DFT results

| compound | symmetry | case | lab value | theory | remark | result |
|---|---|---|---|---|---|---|
| Ag2PdSc3 | P4/mmm | - | - | LDA | doubtful: it includes the strain energy of another functional's geometry | heat of formation -0.50 eV atom⁻¹ |
| Al2GeHf4Si3 | Cm | - | - | vdW-DF-cx | doubtful: it includes the strain energy of another functional's geometry | heat of formation -0.63 eV atom⁻¹ |
| CNZr2 | P3m1 | lattice fixed to that of Ti2CN | - | r2SCAN | - | phonon-limited basal-plane resistivity at 300 K 7.823 micro-ohm cm; c-axis resistivity due to electron-phonon scattering at 300 K 10.34 micro-ohm cm; e-ph coupling constant 0.435; electron mean free path (EMFP) at 300 K 13.70 nm |
| GeHgMg2 | Fm-3m | - | - | r2SCAN | without LO-TO splitting | highest Γ-point phonon frequency 198 cm⁻¹ |
| B33 NiTi | Cmcm | -0.5% biaxial strain in the (001) plane | - | HSE06 | without LO-TO splitting | highest Γ-point phonon frequency 262 cm⁻¹ |
| La2P2PdPt | P-6m2 | biaxial ε∥ = -2%, (0001) plane | - | SOGGA | - | density of states within about 0.2 eV of the Fermi energy 0.479 states/eV per atom; mean in-plane normal stress in the tension-positive convention -5.172 GPa |
| AuBa | P6_3/mmc | - | - | HISS | - | density of states within about 0.2 eV of the Fermi energy 0.481 states/eV per atom; mean magnitude of the group velocity on the Fermi surface 4.811 10⁵ m/s |
| Hg4S7SeZn4 | P3m1 | - | - | PBEsol | - | heat of formation -0.47 eV atom⁻¹ |
| wolframite-type O4WZn | - | -1% uniaxial deformation along [010] | O4WZn (wolframite, P2/c): a = 4.68, b = 5.712, c = 4.933 Å (powder x-ray diffraction, on the paper's own axes); unstrained O4WZn (P2/c): density 7.8 g/cm³ (experimental density) | HSE06 | - | cell parameter a 4.709 Å; cell length b 5.693 Å; unit cell dimension c 4.923 Å; crystallographic density Dx 7.883 g/cm3; average nearest-neighbor distance ⟨dNN⟩ 1.862 Å; shortest center-to-vertex distance in the O coordination polyhedron 1.778 Å |
| BCu2InSe4 | I-4 | - | - | PET-OMAD-S (machine-learned potential) | - | heat of formation -0.25 eV atom⁻¹ |
| Ge2Si3Sn3 | P3m1 | - | - | PBEsol | - | heat of formation 0.16 eV atom⁻¹ |
| AsO6PbV | P312 | - | - | PET-OMat-S (machine-learned potential) | - | bulk modulus B0 107 GPa |
| SnTiSe2Te2 | P3m1 | - | - | r2SCAN+D3(BJ) | - | crystallographic density Dx 5.907 g/cm3; average nearest-neighbor distance ⟨dNN⟩ 2.711 Å; cell parameter a 3.819 Å; unit cell dimension c 12.90 Å; Sn-site bond length averaged over the 6 nearest neighbours 2.799 Å |
| HgMg2Se5Zn2 | R3m | +2% uniaxial deformation along [11-20] | - | HSE06 | - | lowest optical-branch frequency at the BZ center (negative for an imaginary mode) 23.81 cm⁻¹ |
| AuFrS | Cmcm | - | - | r2SCAN | - | maximum phonon frequency at Γ (simulation cell) 336.4 cm⁻¹ |
| orthorhombic B2Ru | - | - | volume 8.97 Å³/atom (diffraction) | HISS | - | mean atomic volume 8.7 A^3/atom |
| AgHg2S2Se2Tl | Cm | - | - | PBEsol | without LO-TO splitting | highest Γ-point phonon frequency 251 cm⁻¹ |
| Hf2S3Se3Zr | P3m1 | - | - | r2SCAN+rVV10 | doubtful: it includes the strain energy of another functional's geometry | heat of formation -1.72 eV atom⁻¹ |
| Ag6AsPS8 | Pm | uniaxial strain ∥ [100]: -2.4%, transverse dimensions constant | - | r2SCAN | without LO-TO splitting | highest Γ-point phonon frequency 521 cm⁻¹ |
| zircon-type O4PSc | - | - | volume 10.50 Å³/atom (diffraction) | SCAN+rVV10 | - | mean atomic volume 10.4 A^3/atom |
| PtSeSr2 | R-3m | - | - | TASK | - | calculated energy gap 2.24 eV |
| Na2PbBr4 | Cmmm | - | - | PET-OMAD-S (machine-learned potential) | - | Voigt–Reuss–Hill shear modulus 6.37 GPa; VRH Young's modulus 16.32 GPa; Poisson's ratio from the Hill-averaged bulk and shear moduli 0.280; longitudinal wave velocity of the polycrystalline aggregate 2.184 km/s; transverse elastic wave velocity in the polycrystal 1.207 km/s; Debye characteristic temperature from elastic data 127.4 K |
| LiSe2Zr | P-3m1 | - | - | MACE-MPA-0 (machine-learned potential) | - | mean atomic volume 20.3 A^3/atom |
| C14 Be2W | - | - | - | HSE06 | - | mean atomic volume 10.3 A^3/atom |